Q: What does rev-vdW-DF2 give for WMoSeSTe2 (P3m1, no. 156) (-1.6% uniaxial strain along [11-20])?
A: The volume is 22 Å³ per atom.

Q: What does PET-OMat-S (machine-learned potential) give for Pt6GaPb (P4/mmm) (+0.5% biaxial strain in the (100) plane)?
A: The volume is 17 Å³ per atom.

When Si3N4 (P63/m) is measured, the volume is 10.39 Å³/atom (150 K, diffraction).
Q: What does DFT-PBE give for beta-Si3N4 (P63/m)?
A: The volume is 11 Å³ per atom.

As measured, InN (P63mc) has a volume of 15.39 Å³/atom (diffraction).
Task: estimate the DFT-PBE result for InN.
Answer: volume 16 Å³ per atom

In experiments on unstrained CuZn2GaS4 (I-42m), the volume is 19.03 Å³/atom (299 K, diffraction).
Task: estimate the DFT (LDA) result for CuZn2GaS4 (I-42m) (-0.75% uniaxial strain along [001]).
Answer: volume 18 Å³ per atom

Q: What does DFT-r2SCAN give for W2TiVO8 (Pmmm, no. 47) (remark: doubtful)?
A: The volume is 11 Å³ per atom.

Q: What does PBE+D3(BJ) give for VWSe4 (P-6m2, no. 187)?
A: The volume is 20 Å³ per atom.

Task: estimate the DFT-PBEsol result for HgZnS2 (P2, no. 3).
Answer: volume 20 Å³ per atom

When unstrained K2NaAlF6 (Fm-3m) is measured, the volume is 13.36 Å³/atom (diffraction).
Q: What does PET-MAD-S 1.6 (machine-learned potential) give for elpasolite (K2NaAlF6) (+1% biaxial strain in the (111) plane)?
A: The volume is 13 Å³ per atom.

Measurements on NiSi (Pnma) find a volume of 12.15 Å³/atom (diffraction).
Task: estimate the PET-MAD-S 1.6 (machine-learned potential) result for MnP-type NiSi.
Answer: volume 12 Å³ per atom

Q: What does DFT (LDA) give for Hf4Nb (P-3m1, no. 164) (at 0.5 GPa)?
A: The volume is 20 Å³ per atom.

Q: What does SevenNet-l3i5 (machine-learned potential) give for Mg3Al2O6 (R3m, no. 160) (at 4 GPa)?
A: The volume is 11 Å³ per atom.

In experiments on TaV2 (Fd-3m), the volume is 15.29 Å³/atom (diffraction).
Task: estimate the SevenNet-0 (machine-learned potential) result for C15 TaV2 (Fd-3m, no. 227).
Answer: volume 15 Å³ per atom

Task: estimate the PET-OMat-S (machine-learned potential) result for CoNi3Al4 (P4/mmm, no. 123) (+0.75% biaxial strain in the (001) plane).
Answer: volume 12 Å³ per atom

Task: estimate the DFT-PBE result for Pb3GeSn2 (P3m1, no. 156).
Answer: volume 38 Å³ per atom

Q: What does DFT-PBE give for D023 HfAl3 (+1.5% biaxial strain in the (100) plane)?
A: The volume is 18 Å³ per atom.

Task: estimate the AM05 result for V6RuGe (Pm-3).
Answer: volume 13 Å³ per atom

Q: What does DFT-PBEsol give for Al3GaO6 (R3, no. 146) (+2% biaxial strain in the (0001) plane)?
A: The volume is 9 Å³ per atom.

Q: What does MACE-MPA-0 (machine-learned potential) give for Fe3CoNi8 (P2/m) (+1.5% uniaxial strain along [001])?
A: The volume is 11 Å³ per atom.

Task: estimate the GFN1-xTB (tight binding) result for WMoS4 (P-3m1) (remark: doubtful: it relaxed to a cell whose proportions differ from the given one's by over 8%).
Answer: volume 17 Å³ per atom

Q: What does PET-OMat-S (machine-learned potential) give for Ti2Ag (I4/mmm, no. 139) (-1.5% uniaxial strain along [110])?
A: The volume is 17 Å³ per atom.

Q: What does DFT-PBE give for Sr2BiNbO6 (P4/mmm, no. 123)?
A: The volume is 16 Å³ per atom.

Q: What does rev-vdW-DF2 give for Mo2S3Se (Pmm2, no. 25)?
A: The volume is 19 Å³ per atom.

Q: What does DFT-PBEsol give for LiFeHf2O6 (Pmm2, no. 25) (at 8 GPa)?
A: The volume is 11 Å³ per atom.